Computed values

[GFN1-xTB (tight binding)] BP [P63/mmc], +0.5% uniaxial strain along [1-100]: V/N = 15.8 Å^3/atom [observed: unstrained BP (F-43m): volume 11.77 Å³/atom (diffraction)]
[MACE-MPA-0+D3(BJ) (machine-learned potential)] PtS₄Zr [#156]: V/N = 20.6 Å^3/atom
[PET-OMAD-S (machine-learned potential)] ordered Ga₀.₅Al₀.₅Sb [#8], +3.6% [100] uniaxial strain, lateral dimensions fixed: strain energy per atom = 10.53 meV per atom, longitudinal stress in uniaxial tension (+) or compression (−) = 3.188 GPa
[LDA] ZnSiN₂ (zinc silicon nitride) [#156], biaxial ε∥ = +1.2%, (0001) plane (remark: without LO-TO splitting): top zone-centre optical mode = 1010 cm^-1